Simulation summary

body-centered tetragonal In was studied in HSEsol, where its volume equals 25.4 Å³/atom. Measurements on In (I4/mmm) find a volume of 25.49 Å³/atom (diffraction).

Within HSE06 hybrid DFT, tetragonal PbO (space group P4/nmm) is found to have an electronic permittivity of 4.89.

rhombohedral Li2WO4 (space group R-3) was studied in HSE06 hybrid DFT, where its lattice constant a equals 14.406 Å. In experiments on it, a = 14.376, c = 9.616 Å (powder X-ray diffraction).

Within r2SCANh, orthorhombic SiSe2 (space group Ibam) (on the r2SCAN+rVV10 structure) is found to have a theoretical least direct gap of 2.86 eV.

Within vdW-DF-cx, jalpaite Ag3CuS2 is found to have an energy of formation of -0.06 eV/atom.

Within HSE06+D3, stibiocolumbite (NbSbO4) is found to have a static permittivity of 62.8.

Within optB86b-vdW, Co2Si (space group Pnma) is found to have an energy of formation of -0.44 eV/atom. When it is measured, the formation enthalpy is -27.6 kcal/mol (Co2Si type, orthorhombic).

Within PBE0, trigonal CaI2 (space group P-3m1) is found to have a lattice constant a of 4.535 Å and a lattice constant c of 7.710 Å. In the lab, CaI2 (P-3m1) shows a = 4.49 Å (CdI2 type).

NaIn(TeO3)2 (space group Pbca) was studied in r2SCAN meta-GGA, where its theoretical least direct gap equals 3.55 eV.

Within B3LYP, sylvanite (AgAuTe4) is found to have a lattice constant a of 9.222 Å, a lattice constant b of 5.047 Å, a lattice constant c of 10.322 Å and a cell angle β of 123.68 degrees. Measurements on it find b = 4.478 Å (X-ray structure refinement, on the paper's own axes).

fangite (Tl3AsS4) (at the r2SCAN+rVV10 geometry) was studied in PBEsol-1/2, where its theoretical band gap equals 2.19 eV. In experiments on Tl3AsS4 (Pnma), the band gap is 1.8 eV.

B2 ScCu (space group Pm-3m) was studied in RPBE, where its lattice constant a equals 3.297 Å. Experimentally, it has a = 3.256 Å (diffraction).